First-principles data

Crystal; Space group; Case; Functional; Result; lab value
NaGaBr4; I41/a; -; r2SCAN+rVV10; "lowest optical vibration 33 cm⁻¹; highest vibration at Γ, with the longitudinal shift 291 cm⁻¹; frequency of Na in step with its own copies 110 cm⁻¹"; -
SrHg3; P63/mmc; -; DFT (r2SCAN); energy of formation -0.47 eV/atom; -
LiCaMgSiN₃; C2/m; -; hybrid DFT (HSE06); computed least direct gap 4.63 eV; -
cesium hexaiodostannate(IV); Fm-3m; -; DFT (r2SCAN); volume 46.1 Å³/atom; volume 43.67 Å³/atom (293 K, diffraction)
Pd₃Tl₂S₂; R-3m; -; phonons alone in PBEsol, at 300 K; mean free path of electrons at 300 K 5.3 nm; -
HgHfF₆; R-3; -; DFT (r2SCAN); static permittivity 8.6; -
NiPtCuAl; P4/nmm; -; DFT (r2SCAN); "phonon-limited resistivity at 300 K along the best direction 4.80 μΩ cm; ratio of the highest to the lowest resistivity by direction 1.35; phonon-limited resistivity at 77 K by Ziman's formula in r2SCAN 0.95 μΩ cm; rise of the phonon-limited resistivity with temperature at 300 K in r2SCAN 0.364 % per K; Drude lifetime of the electrons at 300 K in r2SCAN 27.0 fs; plasma energy in r2SCAN 5.59 eV"; -
CaMgOsH6; F-43m; -; DFT (r2SCAN); computed least direct gap 3.40 eV; -
YPtGe₂; Immm; -; DFT (r2SCAN); volume 19.3 Å³/atom; -
MgPd₄Al₃; Im-3m; -; DFT (r2SCAN); net moment 0.00 μB/atom; -
Sr₂(CO₃)(SeO₃); P2₁/m; -; DFT (r2SCAN); volume 14.3 Å³/atom; -
CsInF₂; C2/c; -; r2SCAN with independent particles and HSE06's gap, at long wavelengths; "long-wave birefringence by independent particles 0.134; long-wave refractive index by independent particles 1.85"; -
Lu₃InZr₂F₂₀; P1; -; DFT (r2SCAN); net moment 0.00 μB/atom; -
Na₃In₅Si₈O₂₄; C2; -; hybrid DFT (HSE06); computed band gap 2.87 eV; -
cadmium(II) iodide; R-3m; -; DFT (r2SCAN); electronic permittivity 4.84; CdI2 (phase not stated): electronic permittivity 4.3 (along c, infrared reflectivity)
Ca₄SnTe₅; I4/m; gap: HSE06, wavelength: 589, thickness: 500; DFT (r2SCAN); computed Kane energy of the transition across the least direct gap 6.44 eV; -
CsCl-type HfOs; -; -; isotropic Eliashberg theory in PBEsol; superconducting temperature by isotropic Eliashberg theory 0.0 K; -
CaMg₂Au; Pnma; -; DFT (r2SCAN); net moment 0.00 μB/atom; -
Tl₄WMoO₈; P1; -; r2SCAN+rVV10; "density 7.77 g/cm³; energy above competing phases 0 meV/atom; cohesive energy 5.05 eV/atom"; -
Na₃F₅; P-3m1; -; r2SCAN, of the electrons alone; "refractive index 1.419; birefringence 0.297"; -
LiIn₃Br₆; Fm-3m; -; r2SCAN+rVV10; energy of formation -0.99 eV/atom; -
demicheleite-(Cl) (bismuth sulfide chloride); -; -; r2SCAN+rVV10 with independent particles and r2SCAN+rVV10's gap; "electronic permittivity by independent particles 8.13; spread of the onset of absorption between polarisations 0.17 eV"; -
La₅Mg; R32; -; DFT (r2SCAN); net moment 0.00 μB/atom; -
cesium bromodiiodide; Pnma; -; r2SCAN, of the electrons alone, at long wavelengths; "refractive index 2.024; birefringence 0.579"; -